Computed values

formula & symmetry & method & estimated Ce³⁺ 5d–4f photoluminescence (PL) energy [eV] \\
\hline
Ca$_{2}$YSbO$_{6}$ & R$\bar{3}$ & an estimate of Ce³⁺'s light (r2SCAN+U ΔSCF and a learned potential's force constants, scaled to measurement) & 2.36 \\
NaBaGaS$_{3}$ & Pnma & an estimate of Ce³⁺'s light (PBEsol ΔSCF and a learned potential's force constants, scaled to measurement) & 2.82 \\
Gd$_{2}$SiO$_{5}$ (gadolinium oxyorthosilicate) & P2$_{1}$/c & an estimate of Ce³⁺'s light (PBEsol ΔSCF and a learned potential's force constants, scaled to measurement) & 3.28 \\
Ca$_{3}$Ga$_{2}$Si$_{3}$O$_{12}$ garnet & - & an estimate of Ce³⁺'s light (r2SCAN+U ΔSCF and a learned potential's force constants, scaled to measurement) & 2.51 \\